DFT-r2SCAN gives BaCaNi2Si2 (P4mm) a calculated band gap of 0.00 eV. vdW-DF2 gives TlScF6 (R-3) (+3.6% uniaxial strain along [0001]) a calculated band gap of 3.02 eV. DFT-HSE06 predicts that hexagonal AgCuGa₂O₄ (P-6m2, hexagonal) (-3.6% biaxial strain in the (0001) plane, other dimensions held) has a calculated band gap of 1.93 eV. DD-r2SCANH predicts that Sr5Se2S2Te (Cm) has a calculated band gap of 3.73 eV. optB86b-vdW predicts that monoclinic CsKSb₂O₄ (C2, monoclinic) has a calculated band gap of 2.37 eV. When Ta2O5 (Amm2) at ambient pressure is measured, the band gap is 4.0 eV (powder, diffuse reflectance). DFT-r2SCAN gives orthorhombic tantalum(V) oxide (Cmmm, orthorhombic) (at 3 GPa) a calculated band gap of 2.71 eV. HSE06+D3(BJ) predicts that Zr3S2Se4 (P3m1) has a calculated band gap of 1.02 eV. DFT-HSE06 gives CaCdZn5Se7 (R3m) a calculated band gap of 2.13 eV.